Simulation summary

- chromous sulfide in P4<sub>2</sub>/mmc, no. 131: r2SCAN V/N 20.2 Å3/atom; vs experiment: CrS (P63/mmc): volume 14.81 Å³/atom (diffraction)
- SrZr3CS5 in C2/m: r2SCAN V/N 20.4 Å3/atom
- Ba<sub>2</sub>LuO<sub>3</sub>(O<sub>2</sub>) in P4/mmm, no. 123: r2SCAN V/N 18.8 Å3/atom
- WMn<sub>5</sub>Al<sub>2</sub> in P4/mmm, no. 123: r2SCAN V/N 14.1 Å3/atom
- BiAl2O5 in Pmc21, No. 26: r²SCAN+rVV10 V/N 10.6 Å3/atom
- Sc<sub>2</sub>WO<sub>5</sub> in Pbca, no. 61: r2SCAN V/N 11.2 Å3/atom
- LaMg<sub>3</sub>InAs<sub>4</sub> in P6<sub>3</sub>mc, no. 186: r²SCAN+rVV10 V/N 25.9 Å3/atom
- FeInO<sub>3</sub> in P6<sub>3</sub>mc, no. 186: r²SCAN+U V/N 11.8 Å3/atom; vs experiment: FeInO3 (P63/mmc): volume 11.67 Å³/atom (296 K, diffraction)
- PdCu2Sb2 in C2/m: r²SCAN+rVV10 V/N 18.6 Å3/atom
- neodymia in I4/mmm, no. 139: r2SCAN V/N 16.2 Å3/atom; vs experiment: Nd2O3 (P321): volume 15.35 Å³/atom (diffraction)
- LiAl2PN4 in I-42m: r2SCAN V/N 9.8 Å3/atom
- La2VCo16 in R3m: r2SCAN V/N 13.2 Å3/atom